First-principles data

Task: estimate the r2SCAN+D3(BJ) result for a Re substitutional on Zn in 2H-zinc selenide (site fraction 1/24).
Answer: ΔE$_{sub}$ 5.25 eV

Q: What does HSE give for a neutral Rh vacancy in tetragonal magnesium rhodium platinum boride MgRh$_{2}$PtB [P4/mmm] (30 atoms per supercell, pure elements as reference) (remark: doubtful: it includes the strain energy of another functional's geometry)?
A: The energy of formation is 1.30 eV.

Q: What does r²SCAN give for the orthorhombic Ta-Co compound TaCo(110) surface [Cmcm] (4.2 Å thick film)?
A: The work function is 4.06 eV.

Task: estimate the rMS-RPBEl result for the monoclinic Ag$_{4}$SbSe$_{4}$(110) surface [C2/m] (11.0 Å thick film).
Answer: work function 5.21 eV

Task: estimate the HSE result for K2BeO2 [P21/c].
Answer: calculated VBM–CBM gap 4.67 eV

Task: estimate the GGA-PBEsol result for a slab model of the (110) surface of gold tin antimonide Au$_{3}$Sn$_{2}$Sb (slab thickness of about 13 Å, surface indexed in the ordered cell).
Answer: calculated VBM–CBM gap 0.00 eV

Task: estimate the HSE result for Y2Pd2Ga [P4/mbm] (remark: doubtful: it includes the strain energy of another functional's geometry).
Answer: formation energy from the elements -0.98 eV atom⁻¹

Task: estimate the PET-OMat-S (machine-learned potential) result for cubic Cd-Au-In-Sn compound Cd$_{4}$Au$_{4}$InSn$_{3}$ [P$\bar{4}$3m].
Answer: average volume per atom 24.2 Å³ per atom

Q: What does r²SCAN give for a Ga substitutional on Hg in trigonal Zn$_{2}$HgSSe$_{2}$ [P3m1] (site fraction 1/4)?
A: The cell parameter a is 4.021 angstrom, the unit-cell parameter c is 10.09 angstrom, the average of the 4 shortest interatomic distances from the doping site is 2.458 angstrom and the lattice volume change on a per-atom basis is -0.594 %.

Q: What does r²SCAN give for tetragonal PtPdFe$_{2}$Hf$_{4}$Sb$_{4}$ [I$\bar{4}$]?
A: The average electron effective mass is 1.45 m_e.

Task: estimate the GGA-PBEsol result for an Ir substitutional on Mg in wurtzite-derived Mg$_{2}$PN$_{3}$ (site fraction 1/12).
Answer: total spin moment m$_{s}$ of the cell 1 Bohr magnetons and largest single-site spin moment (m$_{max}$) 0.452 Bohr magnetons

Q: What does r2SCAN+SOC give for a Co substitutional on Pt in FeSi-type AlPt (site fraction 1/32) (remark: doubtful)?
A: The DOS near E$_{F}$ (about ±0.4 eV) is 0.231 states/eV per atom.

Task: estimate the MACE-MPA-0 (machine-learned potential) result for a neutral Se vacancy (next to 4 Pb and 2 Sn) in orthorhombic SnPbSeTe [Pmm2] (32 atoms per supercell, pure elements as reference).
Answer: energy of formation 1.98 eV

Q: What does HSEsol give for the (001) surface of RuInO4 [P2/c] (7.8 Å film) (remark: not the ground state)?
A: The largest single-site spin moment (m$_{max}$) is 1.692 Bohr magnetons.

Task: estimate the r2SCAN+D4 result for monoclinic Sr-Al compound SrAl [C2/m].
Answer: average volume per atom 36.8 Å³ per atom

Task: estimate the r²SCAN result for neutral Ga on the Ti site in Heusler GaFe$_{2}$Ti (32-atom host supercell) (remark: doubtful).
Answer: avg. 1NN radial relaxation around the defect (+ outward, − inward) -0.071 angstrom and maximum host-atom displacement Δr$_{max}$ 0.071 angstrom

Task: estimate the r2SCAN+D3(BJ) result for a sheet of 2H-TaS2 [P63/mmc] (4 layers).
Answer: calculated VBM–CBM gap 0.00 eV

Q: What does HSE give for a slab model of the (11$\bar{2}$0) surface of strontium platinum arsenide SrPtAs (slab thickness of about 11 Å, indexed in the ordered cell, Sr atoms nearest the surface replaced with Ca)?
A: The work function is 4.22 eV.

Q: What does r²SCAN give for neutral Fe on the Ge site in tetragonal Fe$_{2}$La$_{2}$GeSi [P4mm] (24-atom host supercell) (remark: doubtful: the cells may be in different spin or electronic states, so their differences needn't come from the stated change)?
A: The avg. 1NN radial relaxation around the defect (+ outward, − inward) is 0.036 angstrom and the maximum host-atom displacement Δr$_{max}$ is 0.327 angstrom.

Q: What does MACE-MPA-0 (machine-learned potential) give for the neutral O self-interstitial in cubic titanium copper oxide Ti$_{4}$Cu$_{3}$O$_{12}$ [Im$\bar{3}$] (38 atoms per supercell, pure elements as reference)?
A: The energy of formation is 1.53 eV.

Task: estimate the r²SCAN result for the rhombohedral magnesium mercury zinc sulfide MgHgZn$_{2}$S$_{4}$(11$\bar{2}$0) surface [R3m] (5.9 Å thick film).
Answer: surface energy per unit area 0.45 J/m²

Q: What does PET-OMat-S (machine-learned potential) give for W5MoNi2 [P-4m2]?
A: The average volume per atom is 14.9 Å³ per atom.

Task: estimate the GGA-PBEsol result for triclinic Fe$_{2}$B$_{2}$O$_{5}$ (iron pyroborate) [P$\bar{1}$].
Answer: cell parameter a 3.063 angstrom, unit-cell parameter b 6.475 angstrom and unit-cell parameter c 8.824 angstrom
In experiments on it, a = 3.231, b = 6.157, c = 9.355 Å (single crystal, single-crystal diffraction, on the paper's own axes).

Task: estimate the PET-OMAD-S (machine-learned potential) result for a Zr substitutional on Ca in tetragonal calcium rhodium germanide CaRh$_{2}$Ge$_{2}$ [I4/mmm] (site fraction 1/5).
Answer: ΔE$_{sub}$ 0.77 eV

Task: estimate the GGA-PBEsol result for a neutral Ti vacancy in orthorhombic TiSi (titanium monosilicide) [Cmmm] (32-site supercell, μ_Ti at the Ti-rich limit).
Answer: energy of formation 1.59 eV

Task: estimate the optB86b-vdW result for the cubic Ca-Rh compound Ca$_{2}$Rh(111) surface [Fm$\bar{3}$m] (11.8 Å thick film).
Answer: DOS near E$_{F}$ (about ±0.2 eV) 0.875 states/eV per atom

Q: What does GGA-PBEsol give for tetragonal neptunium copper germanide NpCu$_{2}$Ge$_{2}$ [I4/mmm]?
A: The DOS near E$_{F}$ (about ±0.4 eV) is 1.433 states/eV per atom, the spin polarization near the Fermi level is 82.22 % and the largest single-site spin moment (m$_{max}$) is 3.555 Bohr magnetons.
Experimentally, it has an ordered moment of 1.2 μB (ThCr2Si2 type, for Np).

Task: estimate the r²SCAN result for the triclinic Ta-Nb compound Ta$_{8}$Nb$_{5}$(100) surface [P$\bar{1}$] (15.7 Å thick film).
Answer: DOS near E$_{F}$ (about ±0.2 eV) 1.220 states/eV per atom

Task: estimate the HSEsol result for the tetragonal Pt-Au-Ag compound PtAu$_{4}$Ag$_{4}$(001) surface [I4/mmm] (8.2 Å thick film) (remark: doubtful: it includes the strain energy of another functional's geometry).
Answer: surface energy per unit area 1.21 J/m²

Task: estimate the r2SCAN+D3(BJ)-ATM result for Lu substituting for Hf in HfZr3STe7 [P3m1] (1 in 4).
Answer: ΔE$_{sub}$ -0.65 eV

Task: estimate the GGA-PBEsol result for the triclinic Sn-Hg-Bi compound Sn$_{2}$HgBi$_{2}$(100) surface [P$\bar{1}$] (8.8 Å thick film).
Answer: work function 4.29 eV

Task: estimate the r²SCAN result for a slab model of the (10$\bar{1}$0) surface of HfNbCSn (around 8 Å in thickness).
Answer: DOS near E$_{F}$ (about ±0.2 eV) 0.635 states/eV per atom